Calculated properties

- monoclinic Sc4Si3GeO14 (Pm): r2SCAN meta-GGA volume 11.4 Å³/atom
- orthorhombic Sr2Cu2Ag (Immm): r2SCAN meta-GGA volume 24.0 Å³/atom
- cubic HfPtCuIn (F-43m): PET-OMat-S (machine-learned potential) volume 17.3 Å³/atom
- rhombohedral ZnHfN2 (R-3m): GAM volume 11.5 Å³/atom
- InGeTe3 (P-31m): optB88-vdW volume 32.8 Å³/atom
- tetragonal BaCuSn3 (I4mm): HISS volume 26.8 Å³/atom
- trigonal AlB2P3 (P3m1), at 8 GPa: r2SCAN+D3(BJ)-ATM volume 13.5 Å³/atom
- hexagonal Ti6InBi (P-6m2): SCAN+rVV10 volume 18.0 Å³/atom
- orthorhombic GaAl4PAs4 (Imm2), at 6 GPa: HSE06 hybrid DFT volume 21.0 Å³/atom
- cubic PtPb2 (Fm-3m): HSE06 hybrid DFT volume 25.5 Å³/atom
- Cu3AsS4 (P-43m), +2.4% biaxial strain in the (001) plane: rMS-RPBEl volume 19.0 Å³/atom; vs measured: unstrained Cu3AsS4 (Pmn21): volume = 18.46 Å³/atom (diffraction)
- wurtzite magnesium telluride: DFT-LDA volume 32.3 Å³/atom; vs measured: volume = 32.42 Å³/atom (diffraction)